{"compound": "Hf3SiN4", "space_group": "Pm-3m", "method": "PET-OMat-S (machine-learned potential)", "remark": "without LO-TO splitting", "highest-frequency Γ mode without LO–TO splitting [cm-1]": 510}
{"compound": "CsCl-type MgY", "system": "+1.6% axial strain in the [110] direction", "method": "CHGNet 0.3.0 (machine-learned potential)", "remark": "without LO-TO splitting", "highest-frequency Γ mode without LO–TO splitting [cm-1]": 167}
{"compound": "AlAs (aluminium arsenide)", "system": "-2.4% axial strain in the [110] direction", "method": "DFT (PBEsol)", "remark": "without LO-TO splitting", "highest-frequency Γ mode without LO–TO splitting [cm-1]": 361, "measured": "unstrained AlAs (zinc blende, F-43m): highest zone-centre phonon 363 cm⁻¹ (Raman)"}
{"compound": "antifluorite dilithium sulfide", "method": "DFT (PBEsol)", "remark": "without LO-TO splitting", "highest-frequency Γ mode without LO–TO splitting [cm-1]": 388, "measured": "highest zone-centre phonon 373 cm⁻¹ (powder, Raman spectroscopy)"}
{"compound": "CaGeN2", "space_group": "R-3m", "method": "PET-OMat-S (machine-learned potential)", "remark": "without LO-TO splitting", "highest-frequency Γ mode without LO–TO splitting [cm-1]": 931}
{"compound": "YInN2", "space_group": "P-4m2", "method": "DFT-LDA", "remark": "without LO-TO splitting", "highest-frequency Γ mode without LO–TO splitting [cm-1]": 576}
{"compound": "MoGeSi", "space_group": "P4/nmm", "method": "r2SCAN meta-GGA", "remark": "without LO-TO splitting", "highest-frequency Γ mode without LO–TO splitting [cm-1]": 402}
{"compound": "B2 cobalt monoaluminide", "space_group": "Pm-3m", "system": "+0.75% axial strain in the [110] direction", "method": "SevenNet-l3i5 (machine-learned potential)", "remark": "without LO-TO splitting", "highest-frequency Γ mode without LO–TO splitting [cm-1]": 304}
{"compound": "CuTlSe2", "space_group": "I-42d", "method": "DFT (PBEsol)", "remark": "without LO-TO splitting", "highest-frequency Γ mode without LO–TO splitting [cm-1]": 203}
{"compound": "BV2", "space_group": "P-3m1", "method": "r2SCAN meta-GGA", "remark": "without LO-TO splitting", "highest-frequency Γ mode without LO–TO splitting [cm-1]": 657}
{"compound": "TiMoN", "space_group": "I41md", "method": "DFT (PBEsol)", "remark": "without LO-TO splitting", "highest-frequency Γ mode without LO–TO splitting [cm-1]": 637}
{"compound": "rock-salt baria", "space_group": "Fm-3m", "method": "DFT (PBEsol)", "remark": "doubtful; without LO-TO splitting", "highest-frequency Γ mode without LO–TO splitting [cm-1]": 78, "measured": "highest zone-centre phonon 146 cm⁻¹ (infrared TO mode)"}
{"compound": "CdTe (cadmium(II) telluride)", "system": "pressure: 6 GPa", "method": "DFT (PBEsol)", "remark": "without LO-TO splitting", "highest-frequency Γ mode without LO–TO splitting [cm-1]": 172, "measured": "CdTe (F-43m) at ambient pressure: highest zone-centre phonon 141 cm⁻¹ (Raman scattering)"}
{"compound": "YTaS4", "space_group": "P2/c", "method": "PET-OMAD-S (machine-learned potential)", "remark": "without LO-TO splitting", "highest-frequency Γ mode without LO–TO splitting [cm-1]": 428}
{"compound": "ordered Mo0.5W0.5N", "space_group": "P-6m2", "method": "r2SCAN meta-GGA", "remark": "without LO-TO splitting", "highest-frequency Γ mode without LO–TO splitting [cm-1]": 507}
{"compound": "hcp elemental magnesium", "space_group": "P6_3/mmc", "method": "r2SCAN meta-GGA", "remark": "without LO-TO splitting", "highest-frequency Γ mode without LO–TO splitting [cm-1]": 265, "measured": "highest zone-centre phonon 7.23 THz (hcp, 290 K, Γ3+ mode, from force-constant fit to measured phonon data)"}
{"compound": "TiNb2CN2", "space_group": "P-6m2", "method": "SevenNet-l3i5 (machine-learned potential)", "remark": "without LO-TO splitting", "highest-frequency Γ mode without LO–TO splitting [cm-1]": 610}
{"compound": "CsCl-type RuGa", "method": "PW91", "remark": "without LO-TO splitting", "highest-frequency Γ mode without LO–TO splitting [cm-1]": 199}
{"compound": "InP (indium monophosphide)", "method": "PET-OMAD-S (machine-learned potential)", "remark": "without LO-TO splitting", "highest-frequency Γ mode without LO–TO splitting [cm-1]": 295, "measured": "highest zone-centre phonon 306.9 cm⁻¹ (zinc blende (B3), confocal micro-Raman)"}
{"compound": "ordered Ta0.5Nb0.5C", "space_group": "P4/mmm", "method": "DFT (PBEsol)", "remark": "without LO-TO splitting", "highest-frequency Γ mode without LO–TO splitting [cm-1]": 611}
{"compound": "rock-salt RbH", "space_group": "Fm-3m", "method": "DFT (PBEsol)", "remark": "doubtful; without LO-TO splitting", "highest-frequency Γ mode without LO–TO splitting [cm-1]": 434}
{"compound": "antifluorite dipotassium monoxide", "space_group": "Fm-3m", "method": "DFT (PBEsol)", "remark": "without LO-TO splitting", "highest-frequency Γ mode without LO–TO splitting [cm-1]": 206}
{"compound": "cubic lutetium dihydride", "method": "DFT (PBE)", "remark": "without LO-TO splitting", "highest-frequency Γ mode without LO–TO splitting [cm-1]": 1182, "measured": "highest zone-centre phonon 1200 cm⁻¹ (powder, Raman spectroscopy)"}
{"compound": "IrAgCu2", "space_group": "P3m1", "method": "DFT (PBEsol)", "remark": "without LO-TO splitting", "highest-frequency Γ mode without LO–TO splitting [cm-1]": 246}